With LDA, we obtain for FeNiB2 [Amm2] a magnetic moment per atom of 0.11 μ_B/atom.

Calculations on HgZnS2 [P3m1] (P = 2 GPa) with SevenNet-l3i5+D3(BJ) (machine-learned potential) yield a volume per atom of 22.0 Å³/atom.

With SevenNet-0 (machine-learned potential), we obtain for Na2PtC2 [P-3m1] a volume per atom of 18.8 Å³/atom.

With PBE, we obtain for ScCo4Si [P-6m2] (ε_biax = -2.4% in the (0001) plane) a volume per atom of 12.7 Å³/atom.

With PBEsol, we obtain for Ni3Fe [R-3m] (+2% (0001) biaxial strain, out-of-plane dimension fixed) a magnetic moment per atom of 1.10 μ_B/atom. Experiment gives unstrained Fe0.25Ni0.75 (Pm-3m) a saturation moment per atom of 1.22 μB (single crystal, 300 K, atomically ordered, volume magnetization).

With PBE, we obtain for ZrSiC2 [Cm] (at 3 GPa) (remark: doubtful: the gap is so narrow that the bands may be inverted) an electron band mass of 1.73 m_e.

Calculations on YSc2N3 [Immm] (+0.5% axial strain in the [100] direction) with HSEsol yield a computed E_g (direct) of 1.451 eV.

Calculations on Gd2RhSi3 [P63/mmc] with PBE+U yield a lattice parameter a of 8.213 angstrom and a cell length c of 8.068 angstrom. Experiment gives it a = 8.112, c = 7.976 Å.

With PET-OMAD-S (machine-learned potential), we obtain for TaNbW2 [F-43m] (P = 6 GPa) (remark: without LO-TO splitting) a maximum zone-center phonon frequency (no LO-TO splitting) of 238 cm^-1.

Calculations on SnBeS2 [Cm] with PBE+D3(BJ) yield a transverse sound velocity v_t of the polycrystalline aggregate of 2.139 km/s and a Debye temperature Θ_D from the average sound velocity of 261.5 K.

With PBEsol, we obtain for NaLiB2O4 [I-4] (under uniaxial strain of -3.6% in the [110] direction, other dimensions fixed) a computed E_g (direct) of 6.926 eV.

Calculations on CsCl-type RuSi [Pm-3m] (ε_biax = +2% in the (001) plane) with PBEsol (remark: without LO-TO splitting) yield a maximum zone-center phonon frequency (no LO-TO splitting) of 218 cm^-1.

With PBEsol, we obtain for TlBi [Pm-3m] (P = 0.5 GPa) a volume per atom of 29.0 Å³/atom.

Calculations on marcasite-type CrSb2 with PBEsol (remark: not the ground state) yield a crystal density of 7.665 g/cm³, an avg. NN distance r_NN of 2.655 angstrom, a lattice parameter a of 6.039 angstrom, a unit-cell parameter b of 6.768 angstrom, a cell length c of 3.133 angstrom and a ⟨d⟩ from the Cr site to its 6 NNs of 2.657 angstrom. Measurements on CrSb2 (Pnnm) find a density of 7.24 g/cm³ (loellingite) and a = 6.034, b = 6.866, c = 3.266 Å (polycrystal, X-ray diffraction, on the paper's own axes).

With PET-OMat-S (machine-learned potential), we obtain for HfTiZr2O8 [I-42m] (-1.5% biaxial strain in the (110) plane) a strain energy per atom of 2.158 meV/atom and a mean in-plane normal stress in the tension-positive convention of -2.273 GPa.

With PBEsol, we obtain for half-Heusler YPtBi a volume per atom of 24.5 Å³/atom.

With r²SCAN, we obtain for Zr7P4O8 [P-1] (+0.5% axial strain in the [010] direction) a strain energy per atom of 0.112 meV/atom and a uniaxial stress (+ tensile, − compressive) of 0.509 GPa.

Calculations on PtNiGe [P63/mmc] with rev-vdW-DF2 (remark: doubtful: it includes the strain energy of another functional's geometry) yield an enthalpy of formation of -0.22 eV per atom.

With PBE, we obtain for GaAlPBi [Ima2] a total-energy difference E − E(ordered Pmm2) of 11.01 meV/atom.

Calculations on BN [P-6m2] with rVV10 yield an elastic constant C33 of 40.83 GPa, an elastic constant C44 of 5.52 GPa and a ν_VRH of 0.228. Experiment gives BN (cubic, F-43m) a Poisson's ratio of 0.15.

With SevenNet-0 (machine-learned potential), we obtain for Hf3ZrO8 [P-4m2] (ε_biax = +1% in the (100) plane) a strain energy per atom of 1.518 meV/atom and a mean in-plane normal stress in the tension-positive convention of 2.073 GPa.

With PET-OMat-S (machine-learned potential), we obtain for AgTaW2 [Cmm2] a lowest ω_opt(Γ) (< 0 if imaginary) of 26.00 cm^-1.

Calculations on ZrGeSi2O8 [C2] (-4.5% (100) biaxial strain, out-of-plane dimension fixed) with rigid-ion Morse (force field) yield a strain energy per atom of 2.812 meV/atom and a mean in-plane normal stress in the tension-positive convention of -0.707 GPa.

Calculations on NbWCN [P3m1] with PBEsol yield a near-Fermi-level density of states (DOS, window half-width ≈ 0.2 eV) of 0.140 states/eV per atom.

With PBE, we obtain for a nanosheet of MoWS4 an electron affinity of 4.16 eV.

With SevenNet-l3i5 (machine-learned potential), we obtain for CoPt2Ni3Si6 [P4mm] an elastic constant C11 of 141.5 GPa, an elastic constant C12 of 158.8 GPa, an elastic constant C13 of 141.6 GPa, an elastic constant C33 of 304.0 GPa and an elastic constant C44 of 69.53 GPa.

With PET-OMAD-S (machine-learned potential), we obtain for InGaAsP [R3m] a volume per atom of 24.1 Å³/atom.

With r²SCAN, we obtain for CrNbF6 [I4/mmm] (ε_biax = +1.5% in the (001) plane) a largest single-site spin moment (m_max) of 3.736 μB, a strain energy per atom of 5.049 meV/atom and a mean in-plane normal stress in the tension-positive convention of 3.518 GPa.

With PBEsol, we obtain for Fe2PtNi [Pmmm] (+4.5% biaxial strain in the (010) plane, other dimensions held) an avg. NN distance r_NN of 2.572 angstrom, a min. Pt–1NN distance of 2.682 angstrom and a maximum distance from Pt to its first-shell neighbors of 2.727 angstrom.

With PBEsol, we obtain for Ag2As2S3Te3 [Cm] a Fermi-level density of states of 0.187 states/eV per atom.

Calculations on Mo2SSe3 [P-6m2] with PBE+D3(BJ) yield a volume per atom of 19.1 Å³/atom.

Calculations on ScGe2TaO8 [I-4] with MACE-MPA-0 (machine-learned potential) yield a volume per atom of 10.3 Å³/atom.